Calculated properties

* Sn₃C₂Ge (No. 156): r2SCAN meta-GGA volume 19.8 Å³/atom
* HInO₂ (No. 31): revPBE (remark: doubtful: it includes the strain energy of another functional's geometry) formation energy -1.23 eV/atom
* TiNb₂MoN₄ (No. 187): PET-MAD-S 1.6 (machine-learned potential) lowest optical phonon at the zone centre (negative if imaginary) 119.2 cm⁻¹
* InGa₂P₂Sb(112̄0) surface (No. 156), d_slab = 8.1 Å: revPBE ionization potential 4.64 eV
* CuAu-ordered GaAlN2 (P-4m2), Si substituting for N, 25% Si: DFT (PBE) lattice constant c 4.814 Å, mean distance from the doped site to its 4 nearest neighbours 2.335 Å, change in volume per atom 22.52 %
* SrPd₂Ge₂ (No. 139), La substitutional on Sr, substituted fraction x = 1/5: DFT (PBE) substitution energy -0.59 eV
* HfPtGe₂(1 0 0) surface (No. 31), d_slab = 5.7 Å: r²SCAN+rVV10+SOC (remark: doubtful: it includes the strain energy of another functional's geometry) surface energy 1.70 J/m2
* AuIn(1 1 0) surface (No. 123), d_slab = 7.8 Å: DFT (PBEsol) surface energy 0.47 J/m2
* PtNiSi₂ (No. 31): DFT (PBE) lattice constant a 3.499 Å, lattice constant b 5.421 Å, lattice constant c 5.856 Å
* NaCl-type barium sulfide: PBE+D3(BJ) (remark: doubtful: it includes the strain energy of another functional's geometry) formation energy -2.25 eV/atom [experiment: formation enthalpy -460 kJ/mol (298 K, tabulated standard enthalpy)]
* IrRhAl₂(1 1 0) surface (No. 123), d_slab = 6.3 Å: DFT (PBEsol) surface energy 2.19 J/m2
* Bi2Sb2S3Te3 (C2/m), sheet, 2 layers: MACE-MPA-0+D3(BJ) (machine-learned potential) cleavage energy 0.39 J/m2
* CoPt₂NiSi₂(112̄0) surface (No. 160), d_slab = 5.7 Å: DFT (PBEsol) computed band gap 0.00 eV
* CsCl-type nickel monoaluminide(1 1 0) surface, d_slab = 6.1 Å: DFT-LDA work function 4.82 eV [experiment: work function 4.81 eV (CsCl structure (B2), (110) face, photoemission low-energy cutoff)]
* germanium(0 0 1) surface, 4.3 Å thick hydrogen-passivated film: DFT (PBEsol) ionization potential 5.42 eV
* CdZnSeTe (No. 156), neutral Cd-on-Te antisite defect, 36-atom supercell: PBE+D3(BJ) largest spin moment on one atom 0.000 μB
* Al₃InGa₂N₆ (No. 1): PW91 (remark: doubtful: it includes the strain energy of another functional's geometry) energy of mixing from AlGaN2 and AlInN2 in the Cm structure 11.63 meV/atom
* CoNiGeSi (No. 26): DFT (PBE) volume 12.7 Å³/atom
* SnSi₃ (No. 12): PBE0@PBE computed band gap 1.46 eV
* LiBaF3 (Pm-3m): DFT (PBE) (remark: doubtful) hole mass (harmonic mean over directions) 1.872 m_e
* In₃PAsSb (No. 156), Cd substitutional on In (next to 1 As and 3 Sb), substituted fraction x = 1/12: HSE06+D3(BJ) (remark: doubtful) net spin moment of the cell 0.022 μB, largest spin moment on one atom 0.002 μB
* Al3InB2P2As4 (C2): DFT (PBE) density 3.985 g/cm³, mean distance to the nearest neighbour 2.293 Å, lattice constant a 5.363 Å, lattice constant b 16.78 Å, lattice constant c 5.362 Å, β of the conventional cell 90.03 °
* calcium fluoride, (010)-oriented film, roughly 7 angstroms thick: HSEsol computed band gap 8.43 eV
* zirconium trichloride (No. 193), P substitutional on Cl, substituted fraction x = 1/18: rev-vdW-DF2 (remark: doubtful) density of states within about 0.4 eV of the Fermi level 0.118 states/eV per atom